AM05 predicts that rhombohedral CaP₂GeO₆ (R3̄, #148) (remark: doubtful: the cell's symmetry or starting geometry may have kept it from a lower structure) has a volume of 14 Å^3/atom.
MACE-MPA-0 (machine-learned potential) predicts that orthorhombic Co₈InGeAl₆ (Fmmm, #69) has a volume of 12 Å^3/atom.
GGA-PBEsol predicts that tetragonal YRu₄Si₆ (I4̄2m, #121) (uniaxial strain ∥ [110]: -1.5%) has a volume of 16 Å^3/atom.
r2SCAN+rVV10 predicts that trigonal AlBNSb (P3m1, #156) (at a pressure of 6 GPa) has a volume of 14 Å^3/atom.
GGA-PBEsol gives CdS (R3m) (-3% uniaxial strain along [1-100]) a volume of 25 Å^3/atom. In experiments on unstrained CdS (F-43m), the volume is 24.81 Å³/atom (diffraction).
r²SCAN predicts that tetragonal Rb₂CaMgSb₂ (P4̄m2, #115) has a volume of 38 Å^3/atom.
r²SCAN predicts that BeZn4Te5 (I-4) has a volume of 27 Å^3/atom.
r²SCAN predicts that rhombohedral In₅Ga₂PSb₆ (R3m, #160) ((0001) in-plane biaxial strain of +1%) has a volume of 32 Å^3/atom.